First-principles data

| Formula | Symmetry | Case | Functional | Remark | Total magnetic moment per atom [Bohr magnetons per atom] | experimental value |
|---|---|---|---|---|---|---|
| FePtNi2 | Pmmm | - | LDA | - | 1.04 | - |
| iron (Fe) | - | (001)-oriented film, roughly 10 angstroms thick | PBE | - | 2.54 | - |
| T′-Nd2CuO4 | I4/mmm | - | r²SCAN | - | 0.83 | - |
| 2H-VS2 | P63/mmc | sheet, 1 layer | LDA (VWN) | - | 0.09 | - |
| MnCoNi2B2 | Fmm2 | (110)-oriented surface, thickness t = 7.2 Å | PW91 | - | 0.63 | - |
| MgVF5 | C2/c | - | LDA+U | - | 0.29 | - |
| Fe3NiAsP | Pmn21 | - | PBEsol | - | 0.66 | - |
| PdNi | C2/m | (001)-oriented surface, thickness t = 13.0 Å | PBEsol | - | 0.54 | - |
| InCo | Pm-3m | (110)-oriented surface, thickness t = 13.0 Å | vdW-DF-cx | - | 0.06 | - |
| CoF2 | P42/mnm | (100) surface, 11.5 Å film | PBE+U | - | 1.00 | - |
| L11 NiCu | R-3m | - | BLYP | - | 0.00 | - |
| Co3Ge2 | P-6m2 | (11-20)-oriented surface, thickness t = 3.9 Å | PBE | - | 0.68 | - |
| Fe4AlGaO8 | F-43m | - | PBE | - | 1.29 | - |
| güggenite (MgCu2O3) | - | (100)-oriented surface, thickness t = 4.1 Å | PW91 | doubtful | 0.27 | - |
| 1T-chromium ditelluride | P-3m1 | - | r2SCAN+rVV10 | - | 0.85 | saturation moment per atom = 0.5667 μB |
| vanadium dioxide (VO2) | - | (001)-oriented film, roughly 7 angstroms thick | LDA | - | 0.19 | - |